Computed values

Within HSE06, HoSb2O4Cl (P4/mmm) is found to have a direction-averaged hole mass m_h (harmonic mean) of 0.766 mₑ and a maximum site-projected spin moment of 3.957 μB.
Within HSE06@PBE, GeSi5 (P-3m1) (uniaxially strained by -1% along [0001]) is found to have a computed E_gap of 0.94 eV.
Within MGGAC, LaAlOSe2 (P4/nmm) is found to have a computed direct band gap of 2.093 eV.
Sr3MoO6 (P21/c) ((100) plane strained biaxially by +2%, remaining dimensions unchanged) was studied in r²SCAN, where its m_e* equals 1.08 mₑ.
Within EAM (force field), FeCoPd4Pt10 (C2/m) is found to have a lowest optical-branch frequency at the BZ center (negative for an imaginary mode) of 50.74 1/cm.
Within HSE06, Heusler NbCo2Al (Fm-3m) (uniaxially strained by -1.5% along [001]) is found to have a computed E_gap of 0.00 eV.
C28H12F4N4O2S2 (P-1) (under 4 GPa) was studied in LDA (remark: doubtful: the gap is so narrow that the bands may be inverted), where its m_e* equals 1.17 mₑ.
BaSrNiSbO6 (F-43m) ((001) plane strained biaxially by +2%, remaining dimensions unchanged) was studied in BLYP (remark: doubtful: the average over energy may be far from the value at the Fermi level itself, and can even change the other way), where its density of electronic states g(E) within roughly 0.2 eV on either side of the Fermi level equals 0.248 states/eV per atom.
Within SevenNet-l3i5 (machine-learned potential), GdCuO2 (P63/mmc) is found to have an incompressibility of 111 GPa.
Within HSE06, Y2ScInN4 (Cmmm) is found to have a computed E_gap of 1.91 eV.
Within GGA-PBEsol, TiIn3C3 (P63/mmc) is found to have an atomic volume of 15.0 Å3/atom.
Within GGA-PBEsol, Mg3Pb4S7 (R-3m) is found to have an atomic volume of 22.0 Å3/atom.
Within SCAN+rVV10, C18H12 (C2/c) is found to have a direction-averaged hole mass m_h (harmonic mean) of 1.959 mₑ.
Within GGA-PBEsol, Pb7Se3Te4 (R-3m) (uniaxially strained by -0.8% along [0001]) (remark: doubtful) is found to have a m_e* of 0.12 mₑ.
Y2Co6Al3B (P-6m2) was studied in GGA-PBEsol, where its lattice parameter along the a axis equals 5.165 Å, its unit-cell parameter c equals 6.959 Å, its ρ equals 6.435 g/cm^3, its average nearest-neighbour interatomic distance equals 2.322 Å, its shortest B nearest-neighbour distance equals 2.120 Å and its largest B–ligand distance in the first coordination shell equals 2.120 Å.
Hf2Zn3Al3 (Pmmm) was studied in r²SCAN, where its ΔH_f equals -0.40 eV atom⁻¹. In experiments on Hf2Zn3Al3 (alloy, Pm-3m), the formation enthalpy is -360.8 kJ/mol (300 K, direct drop calorimetry).
Ti2CoNiSi2 (R3m) (+3% biaxial strain in the (0001) plane) was studied in r²SCAN (remark: doubtful: the average over energy may be far from the value at the Fermi level itself, and can even change the other way), where its density of electronic states g(E) within roughly 0.2 eV on either side of the Fermi level equals 0.744 states/eV per atom.
CoPt2 (Immm) (spins parallel) was studied in PBEsol+SOC, where its density of electronic states g(E) within roughly 0.4 eV on either side of the Fermi level equals 1.213 states/eV per atom, its maximum site-projected spin moment equals 1.866 μB and its largest orbital moment magnitude on any atom equals 0.066 μB.
HfMn3Zn8 (P3m1) was studied in r²SCAN, where its ΔH_f equals -0.12 eV atom⁻¹.
Ba3Sr2CaO6 (C2) was studied in HSE06, where its ΔH_f equals -2.69 eV atom⁻¹.
Within r²SCAN, K2TaCl6 (potassium hexachlorotantalate(IV)) (Fm-3m) (biaxially strained by -0.5% in the (110) plane) is found to have a density of electronic states g(E) within roughly 0.2 eV on either side of the Fermi level of 0.980 states/eV per atom, a strain energy E_s of 0.237 meV per atom and a mean in-plane normal stress in the tension-positive convention of -0.171 GPa.
ordered Cd0.2Hg0.2Zn0.6Se (Imm2) (biaxially strained by +2% in the (001) plane) was studied in r²SCAN, where its largest Cd–ligand distance in the first coordination shell equals 2.648 Å and its strain perpendicular to the (001) plane equals -2.611 %.
Within HSE06+D3, Sb4TeSe3Cl4 (P3m1) (biaxially strained by -0.8% in the (0001) plane) is found to have a computed direct band gap of 1.677 eV, a strain energy E_s of 0.631 meV per atom and a mean in-plane normal stress in the tension-positive convention of -0.390 GPa.
Within r²SCAN, BeAg2GeS4 (I-42m) is found to have an arithmetic mean of the Voigt and Reuss shear moduli of 26.24 GPa, a Hill-averaged Young's modulus of 70.12 GPa, a C11 of 86.00 GPa, a C12 of 61.48 GPa and a C13 of 58.06 GPa.
Within r²SCAN, ordered In0.625Ga0.375As (C2/m) is found to have an atomic volume of 21.4 Å3/atom.
Within revTPSS, B2 iron monosilicide is found to have a density of electronic states g(E) within roughly 0.2 eV on either side of the Fermi level of 0.313 states/eV per atom and an avg. Fermi velocity v_F of 1.771 10⁵ m/s.
Within GGA-PBEsol, Ti2CN (P-3m1) is found to have a density of electronic states g(E) within roughly 0.4 eV on either side of the Fermi level of 0.334 states/eV per atom.
BaSiP2O8 (C2/m) was studied in MACE-MPA-0 (machine-learned potential), where its incompressibility equals 80 GPa.
A two-dimensional (2D) nanosheet of ordered AlTe0.5Se0.5 was studied in HSE06, where its computed direct band gap equals 2.778 eV and its average two-dimensional elastic modulus E_2D equals 67.03 N/m.
Cd5ZnS2Te4 (Cm) (biaxially strained by +1.5% in the (001) plane) was studied in Stillinger-Weber (force field), where its atomic volume equals 30.3 Å3/atom.
Within LDA, Au2WS4 (I-42m) is found to have a C13 of 24.28 GPa, a C33 of 38.26 GPa, a C44 of 21.66 GPa and a ν (Hill average) of 0.251.
Within r²SCAN, VAg2 (C2/m) (remark: doubtful) is found to have an average nearest-neighbour interatomic distance of 2.478 Å.